Simulation summary

crystal	symmetry	case	method	remark	V/N [Å^3/atom]	expt.
3C-SiC	F-43m	-	GGA-PBE	-	10.5	volume 10.35 Å³/atom (diffraction)
InGa3Al2N6	P3m1	+1.2% biaxial strain in the (0001) plane	PET-MAD-S 1.6 (machine-learned potential)	-	11.9	-
SnNi4Lu	F-43m	-0.5% biaxial strain in the (001) plane	GGA-PBEsol	-	13.6	unstrained SnNi4Lu (F-43m): volume 14.18 Å³/atom (diffraction)
W2Mo2Se5Te3	P3m1	-	rev-vdW-DF2	-	22.2	-
Fe2Lu5C7	Cmmm	-	GGA-PBE	-	12.8	-
Cu2NiRu	Pmm2	-	MACE-MPA-0 (machine-learned potential)	-	12.3	-
Li2TaNbO6	R-3	+0.8% uniaxial strain along [1-100]	GGA-PBE	-	10.9	-
ZnPbS2	P3m1	-	optB88-vdW	-	27.3	-
ZnAg2GeS4	I-4	-0.75% biaxial strain in the (001) plane	PET-OMat-S (machine-learned potential)	-	22.0	-
In5N2Sb3	I-4m2	-0.8% biaxial strain in the (001) plane	GGA-PBE	-	26.8	-
TiHfPb2O6	Amm2	-	GGA-PBE	-	14.0	-
MgGe2SnSe5	P3m1	-	LDA	-	21.9	-
Fe2CoPd	P4/mmm	-1% biaxial strain in the (001) plane	CHGNet 0.3.0 (machine-learned potential)	-	12.5	-
InGaAsSb	P3m1	-	GGA-PBEsol	-	28.4	-
ZrSc2CaO6	I-42m	at 5 GPa	GGA-PBEsol	-	11.7	-
ScBP2	P3m1	-	r²SCAN	-	16.1	-
Mo3WTa2C6	Cm	+1.5% uniaxial strain along [001]	PET-OMat-S (machine-learned potential)	-	10.8	-
NiFe2	P-3m1	-	EAM (force field)	-	11.0	-
Co6NbTa	P4/mmm	-2% uniaxial strain along [100]	GGA-PBEsol	-	11.4	-
Rh2NiCuF12	P-1	-	GGA-PBE	-	12.6	-
ZrHfO4	Pc	-0.5% biaxial strain in the (001) plane	rVV10	-	11.5	-
cubic ZrCoF6	Fm-3m	-	PET-OMat-S (machine-learned potential)	not the ground state	16.9	volume 15.93 Å³/atom (diffraction)
CaB6	Pm-3m	+0.8% biaxial strain in the (110) plane	GGA-PBE	-	10.3	unstrained CaB6 (Pm-3m): volume 10.21 Å³/atom (diffraction)
Ru3MoTa2Si3	Amm2	-	GGA-PBEsol	-	14.2	-